First-principles data

crystal	symmetry	system	experiment	functional	remark	result
Zn2GaPN4	I-4	(103) surface	-	r2SCAN	may be polar	surface energy 2.41 J/m²
BaO3	#41	Cs_Ba center	-	r²SCAN, against HSE06's band edges	-	defect's deepest level, from the nearer band edge 1.48 eV; dopant acceptor level above the valence-band top 1.48 eV
LaSScSe2	#62	-	-	r2SCAN	-	density 5.00 g/cm³; cohesive energy 5.46 eV/atom
Cu2MoTe4	#121	-	-	r2SCAN	-	density 6.00 g/cm³; energy above competing phases 31 meV/atom; cohesive energy 3.36 eV/atom
Cu7N16Se12Zr16	#6	-	-	r2SCAN	-	net magnetic moment 0.00 μB per atom
Mg4N5O4Ti6	#65	-	-	r2SCAN	-	bulk modulus 216 GPa
Ni2YZr	#38	-	-	r2SCAN	-	net magnetic moment 0.00 μB per atom
GeNi2Zn(331) surface	#225	spin polarisation off	-	r2SCAN	-	surface energy 1.30 J/m²
beta-CuI	#186	-	CuI (F-43m): bulk modulus 36.6 GPa (powder, high-pressure neutron diffraction)	r²SCAN+rVV10	-	bulk modulus 47 GPa
AlCuS4Zn2	#31	Ni_Cu center	-	the study of a defect (r²SCAN, against HSE06's band edges)	-	defect's formation energy in mid-gap, under the growth that favours it 0.50 eV
RhS6Sc3	#22	-	-	r²SCAN+rVV10	-	formation energy -1.76 eV per atom
CaMoO24Y12Zr2	#2	-	-	r2SCAN	-	density 5.00 g/cm³; energy above competing phases 96 meV/atom; cohesive energy 7.05 eV/atom
PdRh7TeZn6	#25	-	-	r2SCAN	-	density 10.40 g/cm³; energy above competing phases 27 meV/atom; cohesive energy 3.96 eV/atom; states at Fermi level 0.41 per eV per atom
O12Sb3Sc5	#217	-	-	r2SCAN	-	density 4.88 g/cm³; cohesive energy 5.90 eV/atom
Sr4As2O	P4/nmm	(001) surface	-	r2SCAN	-	ionization potential 3.10 eV
ThCr2Si2-type Ir2Si2Sm	-	-	-	r2SCAN	-	bulk modulus 180 GPa
Ba2H4Pt(010) surface	#57	-	-	r2SCAN	-	surface energy 0.50 J/m²
Cs2Hg	#164	-	-	r2SCAN	-	volume 75.0 Å³ per atom
HfTiN2	P63/mmc	(10-10) surface	-	r2SCAN	-	work function 2.71 eV
Br2Sn2Te	#166	-	-	HSE06	-	calculated least direct gap 1.59 eV; calculated band gap with spin-orbit coupling 1.45 eV
Ba5H30K6Li4Mg5	#1	-	-	r2SCAN	-	volume 14.1 Å³ per atom
Ga2MoO6	#136	-	-	r2SCAN	-	net magnetic moment 0.00 μB per atom
Al10Fe4Ni5(312) surface	#87	spin polarisation off	-	PBEsol	-	work function 4.83 eV
ScNi3	P41212	-	-	r2SCAN	metallic, and in good metals electrons carry most of the heat	Debye mean of the sound speeds 3.51 km/s; highest sound speed in any direction 6.14 km/s; lowest sound speed in any direction 2.83 km/s; acoustic impedance of a polycrystal 43.0 MRayl; least lattice thermal conductivity at 300 K by Cahill's model 1.07 W/(m K)